DFT results

compound  symmetry  case  method  remark  result  lab value
SrPtIn4  Cmcm  -  r2SCAN+rVV10  -  magnetic moment 0.0 μB/atom  -
CdSb-type zinc monoarsenide  -  -  the study of doping limits (r2SCAN+rVV10, against HSE06's band edges)  -  n-type doping limit below the conduction band minimum 0.22 eV; p-type doping limit above the VBM -0.74 eV  -
ZnAlAsSe  Pmn2₁  -  r2SCAN  -  volume 23 A^3/atom  -
Sc3Hf4N8  C2/m  -  r2SCAN+rVV10  -  density 8.83 g/cm3; E_hull (compound itself excluded from the hull) 84 meV atom⁻¹; cohesive energy Ec 7.22 eV/atom; electronic density of states at the Fermi level N(EF) 0.11 per eV per atom  -
BaAg₂SiS₄ (010) surface  I222  -  r2SCAN  -  E_vac − E_VBM 5.3 eV  -
AgIrS₂  R3̄m  -  r2SCAN  -  volume 20 A^3/atom  -
Y₇InTa₂₄N₄₈  Cm  -  r2SCANh  -  volume 11 A^3/atom  -
Li₂Ga₂GeS₆  Fdd2  -  the study of doping limits (r2SCAN, against HSE06's band edges)  -  n-type doping limit below the conduction band minimum 1.51 eV; p-type doping limit above the VBM 1.24 eV  -
Sn7MoO16  C2  -  PBEsol  -  shear elastic modulus 79 GPa; elastic modulus 206 GPa  -
Nd₈BiCr₇O₂₄  P1̄  -  r2SCAN+U  4f moments left out  magnetic moment 0.1 μB/atom  -
Th₂C₂S  C2/c  Heᵢ defect  r2SCAN  -  binding energy of an extra helium atom to the host lattice -1.47 eV; effective volume of one added helium atom 6.4 Å^3; net cell magnetic moment change ΔM for one added He atom 0.00 μ_B  -
magnesium orthogermanate (Mg₂GeO₄)  Fd3̄m  -  r2SCAN+U  -  density 4.39 g/cm3; E_hull (compound itself excluded from the hull) -18 meV atom⁻¹  density = 4.389 g/cm³ (spinel, single crystal, 298 K)
Ca₂HfO₄  Pbam  -  TASK  -  calculated Eg^dir − Eg (TASK) 0.00 eV  -
rock salt titanium monocarbide  -  -  LDA  -  volume 10 A^3/atom  volume = 10.13 Å³/atom (diffraction)
HP3-silicon disulfide  -  Fe_{Si} defect  the study of a defect (r2SCAN, against HSE06's band edges)  -  energy of formation of the defect with the Fermi energy at the gap centre, in the growth limit that favours it 0.74 eV  -
Bi2Te3-type diindium tritelluride  -  -  r2SCAN+rVV10  -  formation energy per atom -0.4 eV/atom  In2Te3 (F-43m): formation enthalpy = -191.6 kJ/mol (298.15 K)
ScNbSb  I4/mmm  -  r2SCAN  -  bulk modulus B 111 GPa  -
GaSiSe₃  P3̄1m  -  r2SCAN+rVV10  -  bulk modulus B 36 GPa  -
TaGe  P2₁3  -  LDA  -  shear elastic modulus 102 GPa; elastic modulus 262 GPa  -
La16CoCu15Sb32  I-42m  -  r2SCAN+rVV10  the magnetic order is undecided  site magnetic moment (max.) 1.88 μ_B; magnetisation μ0M 0.00 T; magnitude of the spin polarization at the Fermi level 0.00 %; energy by which FM order is favored over the best competing order -2 meV per magnetic atom  -
hexagonal GST-147  P3̄m1  -  a fit to the RPA's screening (on r2SCAN's bands)  -  inverse screening length μ 1.17 Å⁻¹  -
copper zinc silicon selenide (Cu₂ZnSiSe₄)  I4̄2m  -  r2SCAN+rVV10  -  density 5.34 g/cm3; E_hull (compound itself excluded from the hull) 6 meV atom⁻¹; cohesive energy Ec 3.67 eV/atom  Cu2ZnSiSe4 (orthorhombic, Pmn21): density = 5.25 g/cm³ (calculated from lattice parameters)
K₂Cu₂ZrS₄  C2/m  -  r2SCANh  -  volume 21 A^3/atom  -
Sr₂SiTe₂Se₂ (101̄) surface  P2₁/m  -  r2SCAN  -  E_vac − E_VBM 4.4 eV  -
sulvanite copper niobium sulfide  P4̄3m  -  r2SCAN  -  volume 21 A^3/atom  volume = 20.80 Å³/atom (294 K, diffraction)
ScS  P63/mmc  no spin  r2SCAN  -  density 3.55 g/cm3; cohesive energy Ec 5.55 eV/atom; electronic density of states at the Fermi level N(EF) 0.536 per eV per atom  ScS (NaCl type, Fm-3m): density = 3.66 g/cm³ (298 K)
Zr₃C₂  Fddd  -  r2SCAN  -  shear elastic modulus 112 GPa; elastic modulus 272 GPa  -
La2NiO4  Cmce  -  r2SCAN  -  site magnetic moment (max.) 1.52 μ_B; magnetisation μ0M 0.00 T; energy by which FM order is favored over the best competing order -186 meV per magnetic atom  ordered moment = 1.7 μB (for Ni, roughly, by neutron diffraction)
orthorhombic calcium tin oxide  -  -  G0W0 with spin-orbit coupling  -  calculated VBM–CBM gap 4.8 eV  band gap = 4.4 eV (orthorhombic perovskite)
Cu₃VO₆  Cmc2₁  -  r2SCAN+U  -  shear elastic modulus 32 GPa; elastic modulus 82 GPa  -
Sc₄Te₅  C2/m  -  r2SCAN  -  shear elastic modulus 32 GPa; elastic modulus 79 GPa  -
Sc₂GeS₄  Pnma  -  DD-r2SCANH with spin-orbit coupling  -  energy by which the lowest direct gap exceeds the band gap with the DD-r2SCANH functional 0.11 eV  -